Calculations on rhombohedral LiVCl$_3$ [R3c, #161] with DFT-HSE06 yield a bandgap calculated with the HSE06 hybrid functional of 3.96 eV. Calculations on monoclinic CuCoO$_2$(OH)$_2$ [Pm, #6] with DFT-HSE06 yield a bandgap calculated with the HSE06 hybrid functional of 2.07 eV. Calculations on monoclinic Mn$_7$O$_8$ [C2, #5] with DFT-HSE06 yield a bandgap calculated with the HSE06 hybrid functional of 1.62 eV. Calculations on tetragonal BaPbCu$_2$O$_4$ [I4mm, #107] with DFT-HSE06 yield a bandgap calculated with the HSE06 hybrid functional of 1.52 eV. With DFT-HSE06, we obtain for tetragonal KAg$_2$SbS$_4$ [I$\bar{4}$2m, #121] a bandgap calculated with the HSE06 hybrid functional of 1.27 eV. Calculations on triclinic Li$_4$Fe$_5$MoO$_{10}$ [P$\bar{1}$, #2] with DFT-HSE06 yield a bandgap calculated with the HSE06 hybrid functional of 1.13 eV. Calculations on hexagonal strontium ferrate(IV) [P6$_3$/mmc, #194] with DFT-HSE06 yield a bandgap calculated with the HSE06 hybrid functional of 1.30 eV. Experimentally, SrFeO3 (Pm-3m) has a band gap of 0.0 eV (film, ellipsometry). Calculations on orthorhombic LFP [Cmcm, #63] with DFT-HSE06 yield a bandgap calculated with the HSE06 hybrid functional of 4.17 eV. With DFT-HSE06, we obtain for monoclinic V$_2$O$_2$N [C2/m, #12] a bandgap calculated with the HSE06 hybrid functional of 1.43 eV. With DFT-HSE06, we obtain for orthorhombic Lu$_2$VMoO$_7$ [Imma, #74] a bandgap calculated with the HSE06 hybrid functional of 0.00 eV. Calculations on monoclinic NaMnF$_4$ [C2/m, #12] with DFT-HSE06 yield a bandgap calculated with the HSE06 hybrid functional of 4.11 eV. With DFT-HSE06, we obtain for triclinic Fe$_3$O$_2$(SO$_4$)$_2$ [P$\bar{1}$, #2] a bandgap calculated with the HSE06 hybrid functional of 0.00 eV. Calculations on orthorhombic copper manganite [Imma, #74] with DFT-HSE06 yield a bandgap calculated with the HSE06 hybrid functional of 0.27 eV. Calculations on hexagonal CsScCl$_3$ [P6$_3$/mmc, #194] with DFT-HSE06 yield a bandgap calculated with the HSE06 hybrid functional of 1.30 eV. Calculations on monoclinic LiCoVSiO$_6$ [C2, #5] with DFT-HSE06 yield a bandgap calculated with the HSE06 hybrid functional of 3.24 eV. With DFT-HSE06, we obtain for cubic CaMn$_4$Fe$_3$O$_{12}$ [Im$\bar{3}$, #204] a bandgap calculated with the HSE06 hybrid functional of 0.00 eV.